| Formula | Space group | System | Functional | Remark | Result | experimental value |
|---|---|---|---|---|---|---|
| Cd1 Cl2 | - | two-dimensional crystal, +3% uniaxial strain in its plane, at right angles to a shortest lattice vector | HSE06 | - | calculated E_gap 5.21 eV | - |
| O2 Ti1 | No. 180 | -3% biaxial strain in the (11-20) plane | GFN1-xTB (tight binding) | - | calculated minimum direct band gap 3.259 eV | unstrained O2 Ti1 (anatase, I41/amd): smallest direct gap = 3.98 eV (experiment quoted from earlier work) |
| Al1 As2 In5 P4 | No. 156 | -2% biaxial strain in the (0001) plane | MACE-MPA-0 (machine-learned potential) | - | ΔE vs. the undeformed cell 9.267 meV/atom; average in-plane stress (tensile positive) -2.877 GPa | - |
| CuAl7 | R-3m | - | EAM (force field) | - | average volume per atom 16.1 Å³ per atom | - |
| CuPt-ordered Ga2PAs | R3m | - | GGA-PBEsol | - | average volume per atom 21.3 Å³ per atom | - |
| ordered Sn0.5Si2.5Ge2C | No. 6 | -1.5% biaxial strain in the (001) plane | GGA-PBEsol | - | distance from Si to its farthest first-shell neighbor 2.502 Å; strain component in the direction normal to (001) 1.134 % | - |
| S2 Se1 Zn3 | No. 156 | +4.5% biaxial strain in the (0001) plane, other dimensions held | GGA-PBE | - | harmonic mean of the directional hole effective masses 0.360 m_0; ΔE vs. the undeformed cell 37.08 meV/atom; average in-plane stress (tensile positive) 5.655 GPa | - |
| Cl4 Pt1 Rb2 | No. 123 | - | MACE-MPA-0+D3(BJ) (machine-learned potential) | - | average volume per atom 31.9 Å³ per atom | - |
| wurtzite BP | - | - | PET-OMAD-S (machine-learned potential) | - | lowest ω_opt(Γ) (< 0 if imaginary) 189.8 cm⁻¹ | - |
| wurtzite ZnS | - | - | GLLB-SC | - | calculated E_gap 3.81 eV | band gap = 3.87 eV |
| ordered W0.5Mo0.5STe | - | two-dimensional crystal | GGA-PBEsol | - | VBM depth below vacuum 5.12 eV | - |
| wurtzite GaSb | No. 186 | - | PBE+D3(BJ) | doubtful: it includes the strain energy of another functional's geometry | energy difference ΔE with respect to the R-3m phase -245.4 meV/atom | - |
| Au1 C1 N1 S1 | No. 186 | - | GGA-PBE | without LO-TO splitting | ω_max(Γ) 2150 cm⁻¹ | - |
| S1 Se2 V2 | No. 164 | at 3 GPa | PBE+D3(BJ) | - | average volume per atom 17.6 Å³ per atom | - |
| Li2TaSbO6 | P4/m | - | GGA-PBE | - | conduction-band effective mass 0.35 m_0 | - |
| Al1 H3 | No. 167 | -0.8% biaxial strain in the (0001) plane | r²SCAN | - | calculated minimum direct band gap 3.235 eV | unstrained Al1 H3 (R-3c): optical gap = 3.72 eV (powder, UV-vis diffuse reflectance absorption edge) |
| rock-salt AlSb | - | - | r²SCAN+D3(BJ) | doubtful: it includes the strain energy of another functional's geometry | total energy per atom referenced to the zinc-blende (B3) structure 276.8 meV/atom | - |
| Bi1 Sb1 Te3 | No. 160 | - | PBEsol+D3 | - | E_f -0.18 eV per atom | - |
| Al2 As5 Ga5 P2 | No. 160 | -1.5% uniaxial strain along [1-100] | GGA-PBE | - | average volume per atom 22.7 Å³ per atom | - |
| ordered Sn0.25Si0.25Ge0.5O2 | No. 12 | C2/m order with 33% unlike pairs | rigid-ion Morse (force field) | - | compression modulus 270 GPa | - |
| Ba2ZrTiO6 | Fm-3m | +0.5% biaxial strain in the (001) plane | GGA-PBEsol | - | ΔE vs. the undeformed cell 0.620 meV/atom; average in-plane stress (tensile positive) 1.746 GPa | - |
| ordered Mg0.25Zn0.75S | No. 156 | - | GGA-PBEsol | without LO-TO splitting | ω_max(Γ) 389 cm⁻¹ | - |
| rutile-type RuO2 | - | -1% biaxial strain in the (001) plane | LDA | - | average volume per atom 10.0 Å³ per atom | unstrained RuO2 (P42/mnm): volume = 10.45 Å³/atom (diffraction) |
| Mo1 S1 Se1 | No. 187 | +3.6% biaxial strain in the (0001) plane | GW (G0W0 from PBE) | doubtful | calculated minimum direct band gap 1.349 eV | - |